First-principles data

Compound  Symmetry  System  Functional  Remark  Result  experiment
SnS  -  sheet  PBE  -  reciprocal of the direction-averaged inverse hole effective mass 0.246 m_0; average in-plane Young's modulus Y_2D 24.79 N/m  -
Al2GeO5  Pnma, #62  -  MACE-MPA-0+D3(BJ) (machine-learned potential)  -  Hill shear modulus 78.10 GPa; modulus of elasticity (Hill average) 199.4 GPa; Voigt-Reuss-Hill Poisson ratio ν_VRH 0.276; longitudinal acoustic velocity (polycrystalline average) 8.107 km s⁻¹; v_t (polycrystal) 4.508 km s⁻¹; θ_D from the mean sound velocity 668.9 K  -
Ni3SeO6  R3  +1% biaxial strain in the (10-10) plane, other dimensions held  PBEsol  not the ground state  net magnetization 0.6 μ_B/atom  -
HfTa3O8  Pmmm, #47  -1.5% uniaxial strain along [010]  PBE  -  density of states within about 0.4 eV of the Fermi energy 0.403 states/eV per atom  -
TaMo3S8  P-6m2  -1.5% biaxial strain in the (0001) plane  GFN1-xTB (tight binding)  doubtful: it relaxed to a cell whose proportions differ from the given one's by over 8%  mean atomic volume 17 A^3/atom  -
Ga3PAs2  P3m1, #156  -  PBEsol  -  electron effective mass 0.06 m_0  -
SrSn3O4  Cm  -  vdW-DF-cx  -  mean atomic volume 17 A^3/atom  -
NaCl-type indium phosphide  -  -  GFN1-xTB (tight binding)  -  mean atomic volume 20 A^3/atom  InP (F-43m): volume = 25.27 Å³/atom (diffraction)
Li2PdAl  F-43m, #216  -  PBE  -  softest optical mode frequency at q = 0 (negative if unstable) 193.2 cm^-1  -
LaLuAl2O6  R32, #155  -  PBE  -  electron effective mass 1.67 m_0  -
Sb2Te3  -  sheet  TPSS  -  calculated direct band gap 1.005 eV  -
FeNiB  Ima2, #46  -  WC  -  net magnetization 0.7 μ_B/atom  -
moissanite-6H (silicon carbide)  -  +1.6% biaxial strain in the (0001) plane  PBE  -  a-axis length 3.149 Å; c 15.16 Å; density ρ 3.067 g/cc; average nearest-neighbor distance 1.906 Å; d_min(C–first shell) 1.904 Å; d_max from C to its first coordination shell 1.923 Å  unstrained SiC (6H, P63mc): a = 3.073, c = 15.118 Å, density = 3.21 g/cm³
SrNdZnTaO6  F-43m, #216  -  PBE  not the ground state  mean atomic volume 13 A^3/atom  -
HfSiC2  P3m1  -  PBE  -  a-axis length 3.332 Å; c 11.03 Å; density ρ 7.219 g/cc; average nearest-neighbor distance 1.984 Å  -
SrCaHf2O6  P4/mmm, #123  -  SevenNet-l3i5+D3(BJ) (machine-learned potential)  without LO-TO splitting  maximum zone-center phonon frequency (no LO-TO splitting) 848 cm^-1  -
Cs2FBr  R-3m, #166  -  PBE  -  formation energy -2.2 eV per atom  -
Pd2TeSe3  Pc  -  optB88-vdW  doubtful: it includes the strain energy of another functional's geometry  formation energy -0.2 eV per atom  -
CaMoS2Cl  I-4m2, #119  -  PBE  doubtful: it includes the strain energy of another functional's geometry  formation energy -1.1 eV per atom  -
PbAl2HfO6  I-42m, #121  -  PBEsol  -  a-axis length 5.211 Å; c 7.556 Å; density ρ 8.670 g/cc; average nearest-neighbor distance 1.992 Å  -
double perovskite cesium sodium yttrium fluoride  -  -  revPBE  doubtful  reciprocal of the direction-averaged inverse hole effective mass 6.323 m_0  -
TaAs (tantalum arsenide)  P-6m2, #187  +3% biaxial strain in the (0001) plane, other dimensions held  PET-MAD-S 1.6 (machine-learned potential)  without LO-TO splitting  maximum zone-center phonon frequency (no LO-TO splitting) 234 cm^-1  TaAs (I41md): highest zone-centre phonon = 261 cm⁻¹ (at room temperature, by polarised Raman scattering, on a single crystal)
Ni2H  R-3m, #166  spins ferromagnetic  LDA  -  formation energy -0.1 eV per atom  NiH0.5 (alloy): formation enthalpy = -2.2 kJ/mol, or -0.0152 eV/atom (298 K, calorimetry)
germanane (germanium monohydride)  P-3m1, #164  on the lattice of SiH  rev-vdW-DF2  doubtful: two programs disagree under rev-vdW-DF2  calculated energy band gap 1.5 eV  -